## tetragonal Co$_2$LaGeSi (I4mm)
r2SCAN+rVV10 results
cell volume per atom: 16 A^3/atom

## LiIrS2 (R-3m)
PBEsol results
cell volume per atom: 16 A^3/atom

## orthorhombic AlAuMgCa (Cmc2$_1$)
r2SCAN results
mean density of states in a window of roughly ±0.2 eV centred on E$_F$: 0.404 states/eV per atom

## wurtzite magnesium selenide (P6$_3$mc)
r2SCAN results
frequency of the lowest Γ-point optical mode (negative values denote imaginary frequencies): 60.67 cm-1

## rhombohedral TlKI$_2$ (R3m), +4.5% axial strain in the [11-20] direction
r2SCAN results
remark: without LO-TO splitting
highest Γ-point phonon frequency: 106 cm-1

## rhombohedral ordered In$_{0.25}$Ga$_{0.75}$P (R3m)
PBEsol results
formation energy: -0.3 eV/atom

## wurtzite zinc sulfide (P6$_3$mc), +2% equibiaxial strain in (10-10)
WC results
calculated smallest direct gap: 1.809 eV
expt.: unstrained ZnS (2H, P63mc): band gap 3.91 eV (2 K, gap at Gamma)

## tetragonal SnGdN (P4/nmm)
MS-PBEl results
remark: doubtful: it includes the strain energy of another functional's geometry
formation energy: -0.7 eV/atom

## tetragonal Au$_2$TaMg (P4/mmm)
SevenNet-l3i5 (machine-learned potential) results
cell volume per atom: 18 A^3/atom

## wurtzite InN (P63mc)
HSE06 results
calculated smallest direct gap: 0.686 eV
expt.: band gap 0.7 eV (photoluminescence)

## cubic SnCuAuZr (F-43m)
HSE06 results
cell volume per atom: 18 A^3/atom

## tetragonal tantalum disilicide (P4/nmm)
HSE06 results
remark: doubtful: it includes the strain energy of another functional's geometry
formation energy: -0.4 eV/atom
expt.: TaSi2 (P6222): formation enthalpy -28.466 kcal/mol (298 K)

## orthorhombic NiTaTi (Fmmm)
r2SCAN results
cell volume per atom: 15 A^3/atom

## tetragonal PdIr$_2$Si$_2$ (P4/mbm)
LDA results
formation energy: -0.6 eV/atom

## cubic InZnCu (F-43m), at the lattice parameters of PtZnIn
SG4 results
remark: without LO-TO splitting
highest Γ-point phonon frequency: 155 cm-1

## hexagonal PdVGe (P-62m)
LDA results
remark: not the ground state
mean density of states in a window of roughly ±0.2 eV centred on E$_F$: 1.046 states/eV per atom
spin polarization near E$_F$: 28.99 %
highest spin magnetic moment among all atomic sites: 0.957 μB